Computed values

[WC] Co4AgIr (space group No. 123): DOS near E_F (about ±0.2 eV) = 1.305 states/eV per atom, near-E_F spin polarization = -35.99 %, maximum spin magnetic moment on a single atom = 1.743 μB
[HSE06] MgCuInTe3 (space group Cm): θ_D from the mean sound velocity = 195.9 K
[r2SCAN] zirconium monoboride (ZrB) (space group No. 62), constrained to the TiB lattice: DOS near E_F (about ±0.2 eV) = 0.497 states/eV per atom, polycrystalline shear modulus in the Voigt-Reuss-Hill approximation = 200.2 GPa, Young's modulus (Voigt–Reuss–Hill average) = 508.1 GPa, Poisson's ratio (Hill) = 0.269, isotropic aggregate V_P = 8.896 km s⁻¹, transverse elastic wave velocity in the polycrystal = 5.004 km s⁻¹
[PBEsol+DMFT] MnS6F2 (space group No. 12), -2.4% (010) biaxial strain: maximum long-time d-shell magnetic moment in the paramagnetic phase = 4.878 μB, largest instantaneous d-shell moment m_inst = 4.891 μB
[r2SCAN] C12H8AgN5Se3 (space group C2) (remark: doubtful: it includes the strain energy of another functional's geometry): heat of formation = 0.15 eV per atom
[PET-OMat-S (machine-learned potential)] Ge4Sn3Se2Te5 (space group No. 160): polycrystalline shear modulus in the Voigt-Reuss-Hill approximation = 13.58 GPa, Young's modulus (Voigt–Reuss–Hill average) = 35.33 GPa, elastic stiffness coefficient c11 = 64.42 GPa, elastic stiffness coefficient c12 = 19.31 GPa, elastic stiffness coefficient c13 = 20.40 GPa, elastic stiffness coefficient c33 = 31.77 GPa
[PBEsol] BiNbO4 (space group Cmc21), -1% uniaxial strain along [010]: V/N = 13.6 Å3/atom [expt.: unstrained BiNbO4 (P-1): volume 13.55 Å³/atom (diffraction)]
[PBEsol] Ti10Mn8FeMo (space group I4/mmm) (remark: doubtful): DOS near E_F (about ±0.4 eV) = 1.264 states/eV per atom
[r2SCAN] Hf4WN4 (space group I4/m): a-axis lattice constant = 6.974 Å, length of lattice vector c = 4.510 Å, mass density = 14.44 g/cm^3, average nearest-neighbor distance ⟨d_NN⟩ = 2.190 Å, minimum first-shell distance around W = 2.229 Å, d_max from W to its first coordination shell = 2.229 Å
[HSE06] SbCuTe2 (space group No. 11): theoretical electronic band gap = 0.51 eV
[PBEsol] indium nitride (InN) (space group No. 187): DOS near E_F (about ±0.2 eV) = 0.190 states/eV per atom, mean carrier speed at the Fermi energy = 3.905 10⁵ m/s
[PBEsol] Cu2BiSbS2Cl4 (space group No. 38): theoretical min. direct gap = 0.575 eV
[r²SCAN+D3(BJ)] C2HgN2O2 (space group C2/m): conduction-band effective mass = 2.17 m_0
[HSE06] EuMg2Ge2 (space group No. 139) (remark: doubtful: it includes the strain energy of another functional's geometry): heat of formation = -0.50 eV per atom
[HSE06] KBiZr2O6 (space group No. 146): theoretical min. direct gap = 4.982 eV, median energy of optical excitations = 8.591 eV
[r2SCAN] MgSi12, nanosheet: heat of formation = 0.61 eV per atom
[OFR2] TiSiP (space group P4/nmm), +1.5% uniaxial strain along [110]: DOS near E_F (about ±0.2 eV) = 0.363 states/eV per atom
[PBEsol] NbCo4Ru5 (space group No. 123): V/N = 12.5 Å3/atom
[HSE06] Cu2CoI4 (space group No. 42), +0.75% (001) biaxial strain: theoretical electronic band gap = 2.36 eV
[HSE06] Ag5NiSn2 (space group No. 160), constrained to the Cu5NiSn2 lattice: DOS near E_F (about ±0.2 eV) = 0.203 states/eV per atom
[PBEsol] TiHf2TaSi4 (space group No. 47) (remark: without LO-TO splitting): highest-frequency Γ mode without LO–TO splitting = 369 cm^-1
[HSE06+D3] beta-PbO (space group Pbcm), at 2 GPa: d_max from Pb to its first coordination shell = 2.449 Å, (V − V_0)/V_0 = -8.082 %
[r²SCAN+SOC] CaYLi2In2 (space group P-3m1) (remark: doubtful: it includes the strain energy of another functional's geometry): heat of formation = -0.43 eV per atom
[r²SCAN+D3(BJ)] C28H30O2S2 (space group No. 2), P = 2 GPa (remark: doubtful: the cell isn't fully relaxed): m_h* (harmonic average over directions) = 1.702 m_0
[r2SCAN] In3Al2Sb2As3 (space group Imm2), +2% biaxial strain in the (010) plane: a-axis lattice constant = 4.405 Å, cell parameter along the b axis = 4.285 Å, length of lattice vector c = 31.17 Å, mass density = 4.893 g/cm^3, average nearest-neighbor distance ⟨d_NN⟩ = 2.646 Å, minimum first-shell distance around As = 2.536 Å
[PBE0] ScGe3O6H3 (space group No. 160), P = 6 GPa: theoretical electronic band gap = 3.41 eV
[PBEsol] Ag2AuIn4 (space group C2/m): a-axis lattice constant = 8.059 Å, cell parameter along the b axis = 4.062 Å, length of lattice vector c = 9.918 Å, mass density = 9.214 g/cm^3, average nearest-neighbor distance ⟨d_NN⟩ = 2.786 Å, lattice angle β of the conventional cell = 104.5 deg
[SCAN+rVV10] VNi7 (space group No. 225), +2% (001) biaxial strain: DOS near E_F (about ±0.2 eV) = 0.868 states/eV per atom, near-E_F spin polarization = -75.13 %, maximum spin magnetic moment on a single atom = 0.975 μB
[PBEsol+U] MgCdZn2S4 (space group No. 119): DOS near E_F (about ±0.2 eV) = 0.029 states/eV per atom
[r²SCAN-L] ScPt3Ge (space group No. 99), constrained to the YPt3Ge lattice: DOS near E_F (about ±0.2 eV) = 0.385 states/eV per atom
[EAM (force field)] Co7Ni (space group No. 225) (remark: without LO-TO splitting): highest-frequency Γ mode without LO–TO splitting = 318 cm^-1
[PBEsol] MnCo2Pd4Pt (space group No. 42): DOS near E_F (about ±0.2 eV) = 1.016 states/eV per atom, near-E_F spin polarization = -66.60 %, maximum spin magnetic moment on a single atom = 3.714 μB